DFT results

With mBJ, we obtain for CdPbTe2 in P3m1 (on the lattice of CdHgTe2) a calculated minimum direct energy gap of 1.691 eV. Calculations on HfWO5 in Pm (+2.4% uniaxial strain along [001]) with DFT-PBEsol yield a strain energy per atom of 1.906 meV/atom and a stress along the uniaxial loading direction (positive for tension) of 1.866 GPa. Calculations on Sc2InAlO6 in R3 with DFT-PBE yield an atomic volume of 11.3 Å^3/atom. Calculations on WMoS2Se2 in P-6m2 (-4.5% biaxial strain in the (0001) plane, other dimensions held) with MACE-MPA-0+D3(BJ) (machine-learned potential) yield a strain energy per atom of 72.14 meV/atom and a mean in-plane normal stress in the tension-positive convention of -15.19 GPa. With DFT-PBE, we obtain for Cu3Au-type PtNi3 a D(E) averaged from about 0.2 eV below to about 0.2 eV above EF of 1.634 states/eV per atom, a mean Fermi speed of 2.509 10⁵ m/s, a spin polarization near the Fermi level of -67.34 %, a Hill-averaged shear modulus GH of 90.94 GPa, a modulus of elasticity (Hill average) of 237.6 GPa and an elastic stiffness c11 of 282.7 GPa. Calculations on Sc5Y2N7 in C2/m with MACE-MPA-0 (machine-learned potential) (remark: without LO-TO splitting) yield an ω_max(Γ) of 636 cm-1. With MACE-MPA-0 (machine-learned potential), we obtain for Zn2SSe in P3m1 (-1.2% biaxial strain in the (0001) plane) an atomic volume of 21.6 Å^3/atom. With DFT-PBE, we obtain for Mn5B2As in I4/mcm a magnetization M of 1.13 μ_B/atom. Calculations on Sn2SeTe3 in Pm (on the lattice of Pt2SeTe3) with r2SCAN+rVV10 yield a D(E) averaged from about 0.2 eV below to about 0.2 eV above EF of 0.414 states/eV per atom. Calculations on CaB2PtO6 in R-3 (+1% biaxial strain in the (10-10) plane) with SCAN (remark: doubtful) yield an effective mass of electrons of 2.36 m₀. With PBE+U, we obtain for In2MnFeO6 in P21/c a formation energy from the elements of -1.87 eV atom⁻¹. Calculations on GeSi5 in P3m1 with PET-MAD-S 1.6 (machine-learned potential) yield a B0 of 84 GPa. With B3LYP, we obtain for RbF in F-43m a calculated minimum direct energy gap of 7.025 eV. In experiments on RbF (NaCl structure, Fm-3m), the band gap is 10.3 eV. With DFT-PBE, we obtain for PtPdGeSi in P21/m (-0.5% biaxial strain in the (100) plane) a D(E) averaged from about 0.2 eV below to about 0.2 eV above EF of 0.268 states/eV per atom. Calculations on LaCo2GeSi in P4/nmm with DFT-PBE yield a unit cell dimension a of 4.153 Å and a unit cell dimension c of 9.545 Å. With DFT-r2SCAN, we obtain for Hf2ZrSiO8 in C222 (on the lattice of Hf2ZrTiO8) a calculated band gap of 4.46 eV. With DFT-PBE, we obtain for W2Al in P42/mnm (+0.5% biaxial strain in the (110) plane) an atomic volume of 15.5 Å^3/atom. With PBE+D4, we obtain for In2GaAs3 in I-4m2 (+1.2% biaxial strain in the (001) plane) (remark: without LO-TO splitting) an ω_max(Γ) of 240 cm-1. With DFT (LDA), we obtain for Nb3MoCrN5 in P3m1 a D(E) averaged from about 0.2 eV below to about 0.2 eV above EF of 0.446 states/eV per atom. Calculations on Ca2TiMoO6 in P4/mmm with DFT-r2SCAN yield an electronic DOS g(EF) of 0.229 states/eV per atom. Calculations on orthorhombic perovskite TiFeO3 (+2% biaxial strain in the (100) plane) with DFT-PBEsol (remark: not the ground state) yield an atomic volume of 10.0 Å^3/atom. In the lab, unstrained TiFeO3 (R-3) shows a volume of 10.53 Å³/atom (diffraction). Calculations on Ca3In in Fm-3m with MACE-MPA-0 (machine-learned potential) yield an atomic volume of 31.9 Å^3/atom. Calculations on MgCdZnO3 in P3m1 with PBE+D3(BJ) yield an effective mass of electrons of 0.21 m₀. With DFT-PBE, we obtain for RhCuAl in Fmmm a D(E) averaged from about 0.2 eV below to about 0.2 eV above EF of 0.608 states/eV per atom. With DFT-PBE, we obtain for NiCrO4 in Cmcm (-0.5% uniaxial strain along [100]) a magnetization M of 0.33 μ_B/atom. Calculations on In3As2Sb in P3m1 with MACE-MPA-0 (machine-learned potential) yield a B0 of 46 GPa. Calculations on LaScTa2O8 in Cm with BLYP (remark: doubtful) yield an effective mass of electrons of 1.53 m₀. With DFT-PBE, we obtain for B2NP in R3m (+2% biaxial strain in the (0001) plane) a strain energy per atom of 10.84 meV/atom and a mean in-plane normal stress in the tension-positive convention of 9.415 GPa. With DFT-r2SCAN, we obtain for TiNbAlC in P-6m2 (+0.8% biaxial strain in the (0001) plane) a D(E) averaged from about 0.2 eV below to about 0.2 eV above EF of 0.337 states/eV per atom, a strain energy per atom of 1.945 meV/atom and a mean in-plane normal stress in the tension-positive convention of 2.789 GPa. With TPSS, we obtain for a sheet of GeCrTe3 (+3.6% biaxial strain in its plane) a harmonic mean of the directional hole effective masses of 0.286 m₀, a maximum spin magnetic moment on a single atom of 3.172 μ_B, a strain energy per atom of 22.32 meV/atom and an average in-plane stress σ2D (+ tensile, − compressive) of 2.259 N/m. With EAM (force field), we obtain for CoAg3 in P-6m2 (+2% biaxial strain in the (0001) plane) an atomic volume of 16.0 Å^3/atom. Calculations on GeSi9 in R3m with PET-OMat-S (machine-learned potential) yield a formation energy from the elements of 0.01 eV atom⁻¹.